Simulation summary

B1WC gives ordered Mg$_{0.5}$Cd$_{0.25}$Zn$_{0.25}$Se (#160) (lattice fixed to that of Mg$_2$CdZnS$_4$) a calculated smallest direct gap of 2.607 eV. DFT-PBEsol gives Cu$_2$IrMg (#123) a resistivity times mean free path, ρλ (mean over directions) of 8.334 10⁻¹⁶ Ω m², a resistivity times mean free path, ρλ (in the basal plane) of 8.587 10⁻¹⁶ Ω m², a resistivity times mean free path, ρλ (along c) of 7.871 10⁻¹⁶ Ω m², a Poisson's ratio (Hill average) of 0.324, a longitudinal speed of sound in a polycrystal of 4.809 km/s and a transverse speed of sound in a polycrystal of 2.453 km/s. DFT-HSE06 gives GeO2 (Ima2) a volume of 19.8 Å³ per atom. Experimentally, GeO2 (P42/mnm) has a volume of 9.26 Å³/atom (diffraction). DFT-HSE06 predicts that InNb$_4$SiC$_2$ (#187) (remark: doubtful: it includes the strain energy of another functional's geometry) has a formation energy of -0.63 eV per atom. rVV10 gives ZrHf$_2$S$_3$Se$_3$ (#156) (remark: without LO-TO splitting) a highest zone-center phonon of 310 cm⁻¹. PET-MAD-S 1.6 (machine-learned potential) predicts that LaCaCsBr$_6$ (#149) has a volume of 43.5 Å³ per atom. HSE06+BSE gives CaSbAsO$_6$ (#149) a binding energy of the lowest direct exciton of 0.737 eV, an energy of the lowest bright exciton of 4.667 eV and a refractive index at 589 nm with excitons of 1.945. PBEsol+D3 gives ordered Cd$_{0.5}$Zn$_{0.5}$SiAs$_2$ (#82) an electron effective mass of 0.08 electron masses. DFT-HSE06 predicts that ordered In$_{0.8}$Al$_{0.2}$P$_{0.8}$As$_{0.2}$ (#44) (remark: doubtful: it includes the strain energy of another functional's geometry) has a formation energy of -0.40 eV per atom. DFT-PBEsol predicts that LiTlCl2 (Cmcm) has a calculated smallest direct gap of 3.628 eV. SCAN gives Sn$_2$TiS$_3$Se$_3$ (#156) an electron effective mass of 0.88 electron masses. DFT-r2SCAN gives MgTe (Fm-3m) (+4.5% biaxial strain in the (111) plane) a calculated smallest direct gap of 2.150 eV. When unstrained MgTe (F-43m) is measured, the band gap is 3.67 eV (2 K). PET-OMAD-S (machine-learned potential) predicts that Ru$_2$Mo$_2$CN (#44) has a lowest optical phonon at the zone centre (negative if imaginary) of 94.95 cm⁻¹. MACE-MPA-0 (machine-learned potential) predicts that GaFe$_2$Zr (#225) has a volume of 14.3 Å³ per atom. r2SCAN+rVV10 predicts that AuCo$_3$Ca$_2$ (#166) (biaxially strained by +2% in the (10$\bar{1}$0) plane) has a magnetic moment of 0.67 μB per atom. HISS gives InP$_3$Sb$_4$ (#8) (lattice fixed to that of InB$_3$Sb$_4$) a calculated band gap of 0.00 eV.